DFT results

| formula | symmetry | case | experimental value | functional | remark | result |
|---|---|---|---|---|---|---|
| A15 SnNb3 | Pm-3n, no. 223 | Ta dopant on a Nb site (Ta_Nb), substituted fraction x = 1/24 | - | DFT (LDA) | doubtful: it includes the strain energy of another functional's geometry | energy of substitution 0.18 eV |
| Ta5Ru6Pt | Immm | (001) surface, 12.7 Å film | - | DFT (r2SCAN) | - | surface energy per unit area 2.88 J m⁻² |
| Ba2AgZn3Sb4 | C222 | Au substituting for Zn (4-fold site), 1 in 9 | - | DFT (r2SCAN) | doubtful: the cells may differ in a second way, such as a distortion that only some of them made, so their differences needn't come from the stated change | density of states N(E) averaged over approximately E_F ± 0.4 eV 0.208 states/eV per atom |
| CuZr8 | I4/mmm, no. 139 | - | - | vdW-DF3-opt1 | doubtful: it includes the strain energy of another functional's geometry | formation energy from the elements 0.04 eV atom⁻¹ |
| CdSnAs2 | P-4m2 | - | - | r2SCAN+rVV10 | - | mean atomic volume 28.0 A^3/atom |
| TmSeO3Cl | Pnma, no. 62 | (010) slab, d_slab = 6.9 Å | - | TM | doubtful: it includes the strain energy of another functional's geometry | surface energy per unit area 0.49 J m⁻² |
| Al10As8BiP | P-4 | - | - | PET-OMat-S+D3(BJ) (machine-learned potential) | - | polycrystalline transverse sound velocity 3.137 km s⁻¹; Debye characteristic temperature from elastic data 363.8 K |
| Ga2In2PAs3 | C2, no. 5 | neutral missing Ga atom (V_Ga), 32-site supercell | - | hybrid DFT (HSE06) | - | theoretical widest gap in the density of states around E_F 0.825 eV; theoretical energy gap between occupied and unoccupied states 0.000 eV |
| MoTi2CrN4 | P3m1, no. 156 | - | - | OFR2 | doubtful: the average over energy may be far from the value at the Fermi level itself, and can even change the other way | density of states N(E) averaged over approximately E_F ± 0.2 eV 0.636 states/eV per atom |
| Ru6Hf2C | Fm-3m, no. 225 | (111) slab, d_slab = 18.3 Å | - | hybrid DFT (HSE06) | doubtful: it includes the strain energy of another functional's geometry | surface energy per unit area 2.81 J m⁻² |
| MgSrH4 | Cmc2_1, no. 36 | (010) slab, d_slab = 13.3 Å | - | DFT (r2SCAN) | - | ionisation energy 5.13 eV |
| Cd4Mg3S6Se | Cm, no. 8 | Bi dopant on a S site (Bi_S) (site 2 of 6), substituted fraction x = 1/12 | - | r2SCAN+D3(BJ) | - | net magnetic moment of the simulation cell (spin only) 1 Bohr magnetons; largest atomic spin magnetic moment 0.338 Bohr magnetons |
| VZr2NaF11 | C2/m, no. 12 | Cl dopant on a F site (Cl_F) (site 4 of 5), substituted fraction x = 1/22 | - | r2SCAN+rVV10 | - | energy of substitution 2.48 eV |
| Ni2PdPt | Cm, no. 8 | neutral missing Pd atom (V_Pd), 36-atom supercell, referenced to the pure elements | - | PET-OMat-S (machine-learned potential) | - | defect formation energy 1.44 eV |
| WTaS4 | R3m, no. 160 | As dopant on a S site (As_S) (site 4 of 4), substituted fraction x = 1/16 | - | r2SCAN+D3(BJ) | - | density of states N(E) averaged over approximately E_F ± 0.4 eV 0.327 states/eV per atom |
| ZnHg2SeTe2 | P3m1, no. 156 | neutral Se on the Hg site (Se_Hg) (next to 4 Te), 24-site supercell | - | DFT (LDA) | - | theoretical energy gap between occupied and unoccupied states 0.000 eV |
| CdZn4O5 | I-4 | P substituting for O (next to 1 Cd and 3 Zn), 1 in 15 | - | hybrid DFT (HSE06) | - | energy of substitution 4.61 eV |
| W | Im-3m | - | Poisson's ratio 0.28 (bcc), longitudinal speed of sound 5180 m/s, or 5.18 km/s (298 K, annealed), transverse speed of sound 2.89 km/s (polycrystal, 295 K), Debye temperature 405 K (calorimetric, low-temperature limit) | DFT (PBEsol) | - | ν_VRH 0.307; longitudinal acoustic velocity (polycrystalline average) 5.147 km s⁻¹; polycrystalline transverse sound velocity 2.717 km s⁻¹; Debye characteristic temperature from elastic data 361.3 K |
| Ag3RbSe2 | P-3m1, no. 164 | As dopant on a Se site (As_Se), substituted fraction x = 1/12 | - | SOGGA | doubtful: the moment doesn't fit the electron count, so bands are partly filled on this k-mesh | net magnetic moment of the simulation cell (spin only) 0.576 Bohr magnetons; largest atomic spin magnetic moment 0.112 Bohr magnetons |
| Pt3Ir4Fe2 | C2/m, no. 12 | - | - | hybrid DFT (HSE06) | not the ground state | magnetization M 0.99 Bohr magnetons per atom |
| L12 Co3Ti | Pm-3m, no. 221 | (311) slab, d_slab = 6.4 Å | - | DFT (r2SCAN) | doubtful | magnetization M 0.85 Bohr magnetons per atom |
| V4FeS4 | I4/m | - | - | MACE-MPA-0 (machine-learned potential) | - | single-crystal elastic constant C44 67.05 GPa; Γ-point frequency of the computational cell's topmost phonon branch 311.4 cm^-1; alloy formation enthalpy from the I4/m parent compounds V5S4 and Fe5S4 -11.98 meV/atom; ν_VRH 0.336; longitudinal acoustic velocity (polycrystalline average) 6.044 km s⁻¹; polycrystalline transverse sound velocity 3.005 km s⁻¹ |
| Sr2LaFe3O9 | P-3m1 | - | - | DFT (r2SCAN) | - | lattice parameter along the a axis 5.444 Å; lattice parameter c 6.664 Å |
| PdSe2O5 | C2/c | Cu substituting for Pd, 1 in 4 | - | rVV10 | - | theoretical energy gap between occupied and unoccupied states 0.482 eV |